Simulation summary

With DFT (LDA), we obtain for Mg3ZnO4 in P4/mmm (-3% uniaxial strain along [001]) a lattice constant a of 2.983 Å, a lattice constant c of 8.100 Å, a density of 4.662 g/cm³, a mean distance to the nearest neighbour of 2.018 Å, a shortest distance from Mg to its first shell of neighbours of 2.008 Å and a longest distance from Mg to its first shell of neighbours of 2.109 Å.
When unstrained GaCuSe2 (chalcopyrite, I-42d) is measured, a = 5.604, c = 11.089 Å and the density is 5.57 g/cm³ (X-ray density, X-ray diffraction). With DFT-PBEsol, we obtain for chalcopyrite GaCuSe$_2$ (-1.6% biaxial strain in the (001) plane) a lattice constant a of 5.500 Å, a lattice constant c of 11.33 Å, a density of 5.641 g/cm³, a mean distance to the nearest neighbour of 2.391 Å, a shortest distance from Se to its first shell of neighbours of 2.376 Å and a longest distance from Se to its first shell of neighbours of 2.437 Å.
With PBE+U, we obtain for NiMn$_2$TeO$_6$ in P2$_1$/c, no. 14 a lattice constant a of 5.283 Å, a lattice constant b of 5.449 Å, a lattice constant c of 9.338 Å and a β of the conventional cell of 123.8 °.
Calculations on Al$_2$PSb in R3m, no. 160 (at 8 GPa) with DFT-r2SCAN yield a lattice constant a of 3.979 Å, a lattice constant c of 19.68 Å, a density of 3.817 g/cm³ and a mean distance to the nearest neighbour of 2.381 Å.
As measured, WZnO4 (P2/c) has a = 4.693, b = 5.721, c = 4.928 Å (diffraction, on the paper's own axes). As measured, unstrained WZnO4 (P2/c) has a density of 7.87 g/cm³. Calculations on monoclinic WZnO$_4$ (+0.5% biaxial strain in the (001) plane) with DFT-PBE yield a lattice constant a of 4.762 Å, a lattice constant b of 5.848 Å, a lattice constant c of 4.959 Å, a density of 7.534 g/cm³, a mean distance to the nearest neighbour of 1.894 Å and a shortest distance from W to its first shell of neighbours of 1.814 Å.
With DFT-r2SCAN, we obtain for Al$_3$Cu$_2$Ag in P2/m, no. 10 a lattice constant a of 4.491 Å, a lattice constant b of 2.821 Å, a lattice constant c of 6.755 Å, a density of 6.130 g/cm³, a mean distance to the nearest neighbour of 2.610 Å and a β of the conventional cell of 90.16 °.
With DFT-PBE, we obtain for Re24Ni4Al in I-43m a lattice constant a of 9.542 Å.
In the lab, MnCs2S2 (Ibam) shows a = 7.589, b = 13.781, c = 6.414 Å (diffraction, on the paper's own axes). With DFT-PBEsol, we obtain for MnCs$_2$S$_2$ in Ibam, no. 72 (+1.5% uniaxial strain along [001]) a lattice constant a of 7.179 Å, a lattice constant b of 13.71 Å, a lattice constant c of 6.486 Å, a density of 4.005 g/cm³, a mean distance to the nearest neighbour of 2.860 Å and a shortest distance from Cs to its first shell of neighbours of 3.523 Å.
With DFT-PBEsol, we obtain for SnIn$_2$CuAu$_4$ in Pmm2, no. 25 a lattice constant a of 3.385 Å, a lattice constant b of 4.340 Å, a lattice constant c of 10.55 Å, a density of 12.86 g/cm³ and a mean distance to the nearest neighbour of 2.759 Å.
With DFT-PBE, we obtain for Ni$_3$PdGeSi$_3$ in Pm, no. 6 a lattice constant a of 5.366 Å, a lattice constant b of 3.394 Å, a lattice constant c of 5.861 Å, a density of 6.834 g/cm³, a mean distance to the nearest neighbour of 2.344 Å and a β of the conventional cell of 90.34 °.
With DFT-PBE, we obtain for Hf3CrC2N2 in P4mm (+1% biaxial strain in the (001) plane) a lattice constant a of 3.251 Å, a lattice constant c of 8.943 Å, a density of 11.24 g/cm³, a mean distance to the nearest neighbour of 2.167 Å, a shortest distance from C to its first shell of neighbours of 2.092 Å and a longest distance from C to its first shell of neighbours of 2.393 Å.
Calculations on Al$_4$In$_4$As$_7$Sb in Pm, no. 6 (-0.5% biaxial strain in the (001) plane) with DFT-PBE yield a lattice constant a of 8.462 Å, a lattice constant b of 4.236 Å, a lattice constant c of 12.06 Å, a density of 4.660 g/cm³, a mean distance to the nearest neighbour of 2.543 Å and a shortest distance from In to its first shell of neighbours of 2.640 Å.
With PBE+U, we obtain for Cr$_2$Dy$_2$O$_7$ in I4$_1$/a, no. 88 a lattice constant a of 7.112 Å and a lattice constant c of 10.04 Å.
With DFT-PBE, we obtain for GeSi$_4$C$_5$ in Cm, no. 8 (+3% uniaxial strain along [010]) a lattice constant a of 10.37 Å, a lattice constant b of 3.222 Å, a lattice constant c of 7.645 Å, a density of 3.682 g/cm³, a mean distance to the nearest neighbour of 1.905 Å and a shortest distance from Si to its first shell of neighbours of 1.886 Å.
With DFT (LDA), we obtain for RuPt2NiSi2 in R-3m a lattice constant a of 3.287 Å, a lattice constant c of 27.50 Å, a density of 11.73 g/cm³, a mean distance to the nearest neighbour of 2.376 Å, a shortest distance from Ni to its first shell of neighbours of 2.299 Å and a longest distance from Ni to its first shell of neighbours of 2.299 Å.
Calculations on PtIrSi$_2$ in Pmn2$_1$, no. 31 (-1.5% uniaxial strain along [010]) with DFT-PBEsol yield a lattice constant a of 3.558 Å, a lattice constant b of 5.342 Å, a lattice constant c of 6.045 Å, a density of 12.82 g/cm³, a mean distance to the nearest neighbour of 2.400 Å and a shortest distance from Pt to its first shell of neighbours of 2.395 Å.